First-principles data

Within optB88-vdW, a sheet of TaSe2 (space group P63/mmc) (1 layer) is found to have a work function φ of 5.54 eV. Experiment gives TaSe2 (P63/mmc) a work function of 5.5 eV (film, 4 layers, in-situ ultraviolet photoemission).
Within vdW-DF-cx, the ordered W$_{0.5}$Mo$_{0.5}$(100) surface (space group C2/m) (8.9 Å film) (remark: doubtful: it includes the strain energy of another functional's geometry) is found to have an E$_{surf}$ of 3.63 J/m2.
A free-standing 2D crystal of MgFeClBr$_{3}$ was studied in HSE06, where its net magnetization equals 0.67 μ_B/atom.
A sheet of Sn3Ge3H2 (with F for the outermost H) was studied in PBEsol, where its electron affinity (EA) equals 6.64 eV.
In$_{3}$Ga$_{9}$Te$_{2}$SeS$_{9}$ (space group P31m) was studied in MACE-MPA-0+D3(BJ) (machine-learned potential), where its G$_{Hill}$ equals 19.56 GPa, its aggregate Young's modulus Y (VRH) equals 48.73 GPa, its highest Gamma-point phonon wavenumber of the calculated cell equals 315.3 cm-1 and its excess enthalpy over a mechanical mixture of P3m1 InGa$_{3}$SeS$_{3}$ and P3m1 InGa$_{3}$TeS$_{3}$ equals -2.007 meV/atom.
Within optB88-vdW, SnPtSe4 (space group P-3m1) is found to have a DOS near E$_{F}$ (about ±0.4 eV) of 0.208 states/eV per atom.
The (100) surface of Lu2Pd2In (space group P4/mbm) (3.8 Å film) was studied in LDA (VWN) (remark: doubtful: it includes the strain energy of another functional's geometry), where its E$_{surf}$ equals 1.56 J/m2.
The (110) surface of zinc-blende BP (space group F-43m) (20.8 Å film) was studied in HSE06, where its electron affinity (EA) equals 4.79 eV.